Q: What does r²SCAN+rVV10 give for Bi₁₇RhMg₁₈CaNa₁₇ in Pmm2?
A: The volume is 28.2 Å³/atom.

Task: estimate the r²SCAN+U+rVV10 result for Cr₃CoCl₁₂ in R3̄.
Answer: volume 21.8 Å³/atom

Task: estimate the r²SCAN+rVV10 result for TaN₂H in R3m.
Answer: volume 10.9 Å³/atom

Q: What does vdW-DF-cx give for Rh₂Rb₃I₉ in R3m?
A: The volume is 37.3 Å³/atom.

Task: estimate the DFT (r2SCAN) result for W₂TiC₃ in P6₃/mmc.
Answer: volume 10.2 Å³/atom

Q: What does DFT (r2SCAN) give for Tl2Rh2O7 in Fd-3m?
A: The volume is 11.9 Å³/atom.

Q: What does r²SCAN+U+rVV10 give for HfCa₄O₆ in R3̄c (ISPIN = 1)?
A: The volume is 13.5 Å³/atom.

Task: estimate the DFT (r2SCAN) result for SnAl₂MgN₄ in Pc.
Answer: volume 12.0 Å³/atom

Q: What does r²SCAN+rVV10 give for CHS₃ in P2₁?
A: The volume is 18.6 Å³/atom.

Q: What does DFT (r2SCAN) give for Zr3Pt2N2 in R-3m?
A: The volume is 14.8 Å³/atom.

Task: estimate the HSEsol result for PbZn₁₆Ge₁₅Sb₃₁I in P1.
Answer: volume 28.4 Å³/atom

Q: What does DFT (r2SCAN) give for Zr4Ti3Ge2C6 in P63/mmc?
A: The volume is 13.3 Å³/atom.

Task: estimate the DFT (r2SCAN) result for Al₄SmC₃N in P3̄m1.
Answer: volume 12.3 Å³/atom

Task: estimate the r²SCAN+rVV10 result for LiSr2SiCl in P63/mmc.
Answer: volume 26.8 Å³/atom

Task: estimate the r²SCAN+rVV10 result for MgTa₂F₁₂·2H₂O in P1̄ (ISPIN = 1).
Answer: volume 12.3 Å³/atom

Q: What does r²SCAN+rVV10 give for Na₃SbBr₆ in P2₁/c?
A: The volume is 28.6 Å³/atom.

Task: estimate the DFT (r2SCAN) result for Hf26Fe in I23.
Answer: volume 21.9 Å³/atom

Task: estimate the DFT (r2SCAN) result for Pt2Ga3 in P-3m1 (no spin).
Answer: volume 16.4 Å³/atom
When Pt2Ga3 (P-3m1) is measured, the volume is 15.95 Å³/atom (diffraction).

Q: What does r²SCAN+rVV10 give for Sb3AsS4Br3Cl in P1?
A: The volume is 26.4 Å³/atom.

Q: What does DFT (r2SCAN) give for Ca6SnO8 in Fm-3m?
A: The volume is 14.4 Å³/atom.

Q: What does hybrid DFT (HSE06) give for TiPbTl₂O₄ in Pmn2₁?
A: The volume is 20.8 Å³/atom.

Q: What does r²SCAN+rVV10 give for Tl4TiS4 in P-43m?
A: The volume is 28.1 Å³/atom.

Task: estimate the r²SCAN+U+rVV10 result for MoWO₆ in P1̄.
Answer: volume 12.6 Å³/atom

Task: estimate the DFT (r2SCAN) result for Bi₃Pd in Ccce.
Answer: volume 27.6 Å³/atom